crystal; space group; theory; result; lab value
B2 nickel monoaluminide; -; PBE; "density of states within about 0.2 eV of the Fermi level 0.428 states/eV per atom; mean Fermi velocity 7.203 10⁵ m/s; shear modulus (Hill average) 71.16 GPa; Young's modulus (Hill average) 186.1 GPa; elastic constant C11 205.2 GPa; elastic constant C12 138.7 GPa"; shear modulus = 71.5 GPa (B2, 298 K), Young's modulus = 193 GPa (polycrystal, 295 K), C11 = 204.6 GPa (single crystal), C12 = 143 GPa (B2, single crystal, 298 K)
vanadium(V) oxide; I4/mmm, #139; LDA; density of states within about 0.2 eV of the Fermi level 0.315 states/eV per atom; -